First-principles data

Compound	Symmetry	Case	Functional	Remark	Result	measured
Na2S	P63/mmc	at 4 GPa	WC	-	electron effective mass 0.24 mₑ	-
stishovite (SiO2)	P42/mnm, tetragonal	at a pressure of 9 GPa	PBE	-	low-frequency dielectric constant 10.5	SiO2 (phase not stated) at ambient pressure: static permittivity = 3.9
cubic Ti3Hg	Pm-3m, cubic	-	PBEsol	-	DOS near EF (about ±0.2 eV) 1.230 states/eV per atom; mean Fermi speed 2.223 10⁵ m/s; Hill-averaged shear modulus GH 54.37 GPa; Hill-averaged Young's modulus 143.0 GPa; C11 180.7 GPa; C12 102.9 GPa	-
Cd2SSe	P3m1	P3m1 order with 17% unlike pairs	MACE-MPA-0 (machine-learned potential)	-	mean atomic volume 28.2 Å³/atom	-
orthorhombic InCuS	Cmme, orthorhombic	-	PBE	-	mean atomic volume 28.7 Å³/atom	-
cubic NiHg4	Im-3m, cubic	-	PET-OMat-S (machine-learned potential)	-	mean atomic volume 23.7 Å³/atom	-
orthorhombic SnSi3C2Ge2	Cmm2, orthorhombic	-	SCAN	-	DOS near EF (about ±0.2 eV) 0.194 states/eV per atom	-
Ta3AlC2 MAX phase	-	+3% uniaxial deformation along [0001]	LAK	-	DOS near EF (about ±0.4 eV) 0.140 states/eV per atom	-
tetragonal CdZnS2	P-4m2, tetragonal	at a pressure of 4.5 GPa	PBEsol	-	directional harmonic mean hole mass ⟨1/mh*⟩⁻¹ 0.322 mₑ	-
cubic SiC7	P-43m, cubic	(001) in-plane biaxial strain of +1.6%	GW (G₀W₀@PBE)	-	calculated min. direct gap 3.610 eV	-
rhombohedral Zr4GeO10	R-3m, rhombohedral	-	PBEsol	-	calculated band gap 2.30 eV	-
rhombohedral ZrNb6N7	R-3m, rhombohedral	-	PET-OMat-S (machine-learned potential)	-	Hill-averaged shear modulus GH 90.35 GPa; Hill-averaged Young's modulus 243.1 GPa; C11 373.7 GPa; C12 188.7 GPa; C13 224.0 GPa; C33 332.9 GPa	-
trigonal TiC	P3m1, trigonal	-	rSCAN	doubtful: the gap is so narrow that the bands may be crossed or inverted	calculated band gap 0.05 eV	-
hexagonal ScMnO3	P63/mmc, hexagonal	-	PBEsol	-	mean atomic volume 10.9 Å³/atom	-
monoclinic MnVAs2Br2	Pm, monoclinic	at a pressure of 1 GPa	PBE	-	net spin moment 0.64 μB per atom	-
orthorhombic SrTlMnO3	Cmce, orthorhombic	-	PBE+U	-	calculated k-mesh bandgap (can be wider than the actual bandgap, values under 0.1 eV given as 0) 0.00 eV	-
WSSe	R3m	-	PBE+D3(BJ)	-	mean atomic volume 18.5 Å³/atom	-
ScNi2	Fd-3m	+1% biaxial strain in the (001) plane	r2SCAN	-	mean atomic volume 13.5 Å³/atom	unstrained ScNi2 (Fd-3m): volume = 13.72 Å³/atom (diffraction)
rhombohedral Na2ZrMoO6	R3, rhombohedral	-	PBE	-	mean atomic volume 12.6 Å³/atom	-
rhombohedral Al4NPSb2	R3m, rhombohedral	at a pressure of 0.5 GPa	PET-OMat-S (machine-learned potential)	-	mean atomic volume 22.1 Å³/atom	-
B2 CoFe	Pm-3m, cubic	-	PBE	-	formation energy per atom -0.07 eV atom⁻¹	-
tetragonal NaLaSbI	P4/mmm, tetragonal	-	PET-OMat-S (machine-learned potential)	-	minimum optical phonon frequency ω_min at the Γ point (imaginary modes negative) 36.23 cm-1	-
rhombohedral W2Rh2C	R-3m, rhombohedral	-	AM05	-	DOS near EF (about ±0.2 eV) 0.782 states/eV per atom	-
hexagonal GdNdNi12P7	P-6, hexagonal	-	PBE+U	-	formation energy per atom -0.76 eV atom⁻¹	-